DFT results

Q: What does PET-OMAD-S (machine-learned potential) give for Lu2Rb3P3 in R-3m (remark: without LO-TO splitting)?
A: The highest-frequency Γ mode without LO–TO splitting is 371 cm⁻¹.

Q: What does DFT (PBEsol) give for RuSe2 (ruthenium diselenide) in Pnnm (constrained to the FeSe2 lattice) (remark: without LO-TO splitting)?
A: The highest-frequency Γ mode without LO–TO splitting is 356 cm⁻¹.

Q: What does PET-MAD-S 1.6 (machine-learned potential) give for B2 RuAl in Pm-3m (-0.75% biaxial strain in the (111) plane) (remark: without LO-TO splitting)?
A: The highest-frequency Γ mode without LO–TO splitting is 333 cm⁻¹.

Q: What does DFT-LDA give for ordered Ge0.75Si0.25 in P-3m1 (ε_biax = +2% in the (11-20) plane, all other strains zero) (remark: without LO-TO splitting)?
A: The highest-frequency Γ mode without LO–TO splitting is 383 cm⁻¹.

Task: estimate the MACE-MPA-0 (machine-learned potential) result for SnPbSSe in P4/mmm (remark: without LO-TO splitting).
Answer: highest-frequency Γ mode without LO–TO splitting 101 cm⁻¹

Q: What does PET-MAD-S 1.6 (machine-learned potential) give for Sc3Y2N5 in Immm (remark: without LO-TO splitting)?
A: The highest-frequency Γ mode without LO–TO splitting is 624 cm⁻¹.

Q: What does DFT (PBE) give for ZrO2 in P42/nmc (+3.6% biaxial strain in the (001) plane, other dimensions held) (remark: without LO-TO splitting)?
A: The highest-frequency Γ mode without LO–TO splitting is 580 cm⁻¹.
Experimentally, unstrained ZrO2 (tetragonal, P42/nmc) has a highest zone-centre phonon of 648 cm⁻¹ (powder, Raman spectroscopy).

Q: What does PET-OMat-S (machine-learned potential) give for Cu4NH in P-43m (-1.2% biaxial strain parallel to (001)) (remark: without LO-TO splitting)?
A: The highest-frequency Γ mode without LO–TO splitting is 1221 cm⁻¹.